Calculated properties

r2SCAN gives TbTl₃ (Pm-3m, no. 221) a volume of 26 Å³ per atom. In the lab, it shows a volume of 25.66 Å³/atom (diffraction).
r2SCAN gives FeCuBe2 (P4/mmm) a volume of 10 Å³ per atom.
rev-vdW-DF2 gives SnClF3 (I4mm) a volume of 20 Å³ per atom.
r²SCAN+rVV10 gives HgI₂O₂Pb₂ (C2/m, no. 12) a volume of 26 Å³ per atom.
r²SCAN+rVV10 predicts that ThCl₃ (thorium(III) chloride) (P6₃/m, no. 176) has a volume of 26 Å³ per atom.
r²SCAN+rVV10 gives ordered Sn₀.₅Ge₀.₅S (Pmc2₁, no. 26) a volume of 23 Å³ per atom.
r²SCAN+rVV10 predicts that AuCsI₂ (Pnma, no. 62) has a volume of 43 Å³ per atom.
PBEsol gives SSiTi (I4/mmm, no. 139) a volume of 15 Å³ per atom.